With r2SCAN meta-GGA, we obtain for Pt3Nb2 [I4/mmm, no. 139] a shear elastic modulus of 107 GPa and a Young's modulus of elasticity of 281 GPa. With r²SCAN+rVV10, we obtain for CoTmBr [P-3m1, no. 164] a mass density of 7.47 g cm⁻³, a decomposition energy (negative if stable) of -43 meV per atom and a DOS(EF) of 0.20 per eV per atom. With HSE06+D3, we obtain for Zn2TeS [P-4m2, no. 115] a mean atomic volume of 23.2 Å3/atom. With r2SCAN meta-GGA, we obtain for Fe2Mo Laves phase [P6_3/mmc, no. 194] a mean atomic volume of 13.0 Å3/atom. Calculations on the (100) surface of RhCu8 [I4/mmm] with DFT (PBEsol) yield an E_surf of 1.94 J/m². With the RPA on formation and cohesion (on r²SCAN's orbitals), we obtain for Sc3Sb2S [P-3m1, no. 164] a RPA cohesive energy of 4.68 eV/atom and an ACFDT-RPA formation energy of -1.34 eV/atom. With DFT (PBEsol), we obtain for AlV [Cmmm, no. 65] a mean atomic volume of 13.8 Å3/atom. Calculations on Y2OSe2 [C2/m, no. 12] with diffusion Monte Carlo on cohesion (with LDA's fixed nodes) yield a DMC atomization energy per atom of 6.14 eV/atom. Calculations on GdAuTe2 [P3m1] with HSE06 hybrid DFT yield a theoretical min. direct gap of 0.98 eV. With OFR2, we obtain for Ti3Pt [Pm-3n] a mass density of 9.02 g cm⁻³ and a DOS(EF) of 1.21 per eV per atom. With r²SCAN+U, we obtain for a (0001)-oriented surface of FeNi2SbO6 [R3, no. 146] an E_surf of 1.30 J/m². Calculations on Pd15Mg4Y [P4/mmm, no. 123] with r2SCAN meta-GGA yield a mass density of 9.48 g cm⁻³, a decomposition energy (negative if stable) of 14 meV per atom, an atomization energy per atom of 4.16 eV/atom and a DOS(EF) of 0.86 per eV per atom. Measurements on RuLa2LiO6 (P21/c) find a volume of 12.20 Å³/atom (diffraction). With r²SCAN+rVV10, we obtain for double perovskite RuLa2LiO6 a mean atomic volume of 12.1 Å3/atom. Calculations on Co3Si [P6_3/mmc, no. 194] with DFT (PBEsol) yield a shear elastic modulus of 115 GPa and a Young's modulus of elasticity of 303 GPa. With HSE06 hybrid DFT, we obtain for AcN [P6_3mc, no. 186] a theoretical bandgap of 0.85 eV. Measurements on NbNaO3 (Pbcm) find an optical gap of 3.5 eV (at an unstated temperature, by electron energy-loss spectroscopy, on a polycrystal). With HSE06 hybrid DFT, we obtain for NbNaO3 [R3c, no. 161] a theoretical bandgap of 4.30 eV.